Computed values

With PBE+D3(BJ), we obtain for a neutral Se vacancy (6-fold site) in Sc2Se2Te (R3m, No. 160) (-1% biaxial (0001) strain, 35-atom supercell, elemental reference states) (remark: doubtful) a ΔE_f of 4.19 eV. With r²SCAN+D4+SOC, we obtain for the (010) face of Ba2SrSi6 (C2/m, No. 12) (6.0 Å thick) a density of states N(E) averaged over approximately E_F ± 0.2 eV of 0.484 states/eV per atom. With DFT-PBE, we obtain for a freestanding sheet of Janus PtSSe (P3m1, No. 156) (thickness of 3 layers) (remark: doubtful) a density of states N(E) averaged over approximately E_F ± 0.2 eV of 0.152 states/eV per atom. Calculations on Ga4TeSeS2 (Pm, No. 6) with rSCAN yield a mean atomic volume of 26.2 Å³/atom. With DFT-r2SCAN, we obtain for bcc indium a density of states N(E) averaged over approximately E_F ± 0.2 eV of 0.449 states/eV per atom and an average band velocity magnitude at E_F of 15.47 10⁵ m/s. With DFT-PBEsol, we obtain for Cd3HgTeS3 (Cm) a formation energy of -0.43 eV atom⁻¹. Calculations on calcium fluoride (Pmc21, No. 26) with DFT-PBE yield a mean atomic volume of 14.7 Å³/atom. In the lab, CaF2 (Fm-3m) shows a volume of 13.59 Å³/atom (diffraction). Calculations on a sheet of GaS (R-3m) (3 layers) with rev-vdW-DF2 yield an IP of 5.95 eV. When GaS (P63/mmc) is measured, the ionisation energy is 6.5 eV. With DFT-PBEsol, we obtain for La4Hf3O12 (R-3, No. 148) an electron band mass of 1.47 m₀. Calculations on the (11-20) surface of SnGeSSe (R3m) (4.0 Å film) with DFT (LDA) yield an IP of 5.02 eV. With DFT-r2SCAN, we obtain for a freestanding sheet of TaSTe (R3m, No. 160) (thickness of 3 layers) a density of states N(E) averaged over approximately E_F ± 0.2 eV of 0.694 states/eV per atom. Calculations on the (11-20) surface of La2Ni2I (P-6m2) (4.1 Å film) with DFT-PBEsol yield an avg. NN distance r_NN of 2.641 Å, a slab thickness between the outermost nuclei of 2.632 Å and a minimum atomic pair distance r_min of 2.292 Å. Calculations on In substituting for Si (site 4 of 5) in SiGe (Cm) (1 in 15) with PET-OMAD-S (machine-learned potential) yield a substitution energy E_sub of 0.84 eV. With optB88-vdW, we obtain for a freestanding sheet of HfTiGe2Te8 (Cm, No. 8) (1 ML) an electron affinity (EA) of 4.31 eV. Calculations on the (010) surface of In3Ga3Sb2As4 (Cm) (19.2 Å film) with DFT-PBEsol yield a surface energy σ of 0.57 J/m². Calculations on W2MoGe2Si4 (Imm2) with SevenNet-l3i5 (machine-learned potential) yield a formation energy of -0.26 eV atom⁻¹. With MACE-MPA-0+D3(BJ) (machine-learned potential), we obtain for SrCaTi2O6 (I-42m, No. 121) a formation energy of -3.37 eV atom⁻¹. Calculations on the (010) face of W6C5 (C2/m, No. 12) (9.1 Å thick) with DFT-PBEsol yield a surface energy σ of 3.08 J/m². Calculations on BaCu (P63/mmc, No. 194) with PET-MAD-S 1.6 (machine-learned potential) yield a formation energy of -0.06 eV atom⁻¹. Calculations on Al4AsP3 (P-43m, No. 215) with RPBE (remark: doubtful: it includes the strain energy of another functional's geometry) yield a ΔH_mix relative to AlP (F-43m) and AlAs (F-43m) of 6.939 meV/atom. Calculations on the (100) face of InBAsP (Pmn21, No. 31) (5.5 Å thick) with HSE06@PBE yield an IP of 5.46 eV. Calculations on Al2SeS (P-6m2, No. 187) with HSE06@PBE yield a theoretical largest gap near E_F of 1.987 eV and a theoretical HOMO-LUMO gap of 1.987 eV. With PET-OMat-S (machine-learned potential), we obtain for Cd on the Au site (2-fold site) in Au2PbP2 (Cmcm, No. 63) (on 1 of 12 sublattice sites) a substitution energy E_sub of 0.64 eV. With vdW-DF-cx, we obtain for W3Mo2 (C2/m, No. 12) a theoretical bandgap energy of 0.00 eV. With DFT-PBEsol, we obtain for a neutral Sn antisite on the Se site (next to 4 Pb and 2 Sn) in SnPb3Se4 (Pm-3m, No. 221) (32 atoms per supercell, pure elements as reference) a ΔE_f of 2.15 eV. Calculations on a freestanding sheet of TiSSe (P3m1, No. 156) (thickness of 2 layers) with DFT (LDA) yield a cleavage energy of 0.37 J/m². Calculations on a neutral Te antisite on the Se site in ZrSeTe (P-6m2, No. 187) (24 atoms per supercell, pure elements as reference) with DFT (LDA) (remark: doubtful: it includes the strain energy of another functional's geometry) yield a ΔE_f of 0.64 eV. With DFT-PBEsol, we obtain for a freestanding sheet of BiSbSeTe2 a cell parameter a of 4.203 Å, a b lattice parameter of 7.296 Å and a distance between the outermost atomic planes of 7.148 Å. With DFT-PBE, we obtain for W on the Fe site in Li2FeTe2 (P-4m2, No. 115) (x_W = 25%) (remark: not the ground state) a density of states N(E) averaged over approximately E_F ± 0.4 eV of 0.535 states/eV per atom, a near-E_F spin polarization of -91.49 %, a M_tot per cell of 8 μB and a maximum atom-resolved spin moment of 3.008 μB. Calculations on a neutral Sb antisite on the Al site in InAl2Sb3 (I-4m2, No. 119) (periodic cell with 30 atoms) with DFT-HSE06 (remark: doubtful) yield a theoretical largest gap near E_F of 0.839 eV. Calculations on the (010) face of In3AlGaP5 (Cm, No. 8) (8.1 Å thick) with AM05 yield an IP of 5.23 eV. Calculations on Ge2Si3 (C2/m, No. 12) with MACE-MPA-0 (machine-learned potential) yield a formation energy of 0.02 eV atom⁻¹.